Calculated properties

Q: What does HSE06+D3(BJ) give for TiAs2O6Br2 (P-3)?
A: The V/N is 16 Å³ per atom.

Task: estimate the r2SCAN+rVV10 result for Zn2Y2AsSbO2 (P4mm).
Answer: V/N 18 Å³ per atom

Task: estimate the BEEF-vdW result for Ca4SeS2Te (Pmmm).
Answer: V/N 27 Å³ per atom

Task: estimate the PBEsol result for Hf2Ti2Al3 (P6/mmm).
Answer: V/N 18 Å³ per atom

Task: estimate the r2SCAN result for Cd4ZnSe2Te3 (Imm2).
Answer: V/N 31 Å³ per atom

Q: What does r2SCAN give for Ta2Si (I4/mcm)?
A: The V/N is 16 Å³ per atom.

Q: What does MS-PBEl give for CaPdCuGe2 (I-4m2)?
A: The V/N is 18 Å³ per atom.

Q: What does r2SCAN+SOC give for ordered In0.8Ga0.2P (I-4)?
A: The V/N is 25 Å³ per atom.

Task: estimate the OFR2 result for CrB-type NbB ((010) biaxial strain, ε = +4.5%).
Answer: V/N 12 Å³ per atom
When unstrained NbB (Cmcm) is measured, the volume is 11.39 Å³/atom (diffraction).

Task: estimate the PBEsol result for Zn2Li2AsP (Cm) (-1.2% uniaxial strain parallel to [100]).
Answer: V/N 15 Å³ per atom

Q: What does HSE12s give for VCrB2 (Amm2)?
A: The V/N is 8 Å³ per atom.

Task: estimate the SevenNet-0 (machine-learned potential) result for Cd5SSeTe3 (Cm).
Answer: V/N 33 Å³ per atom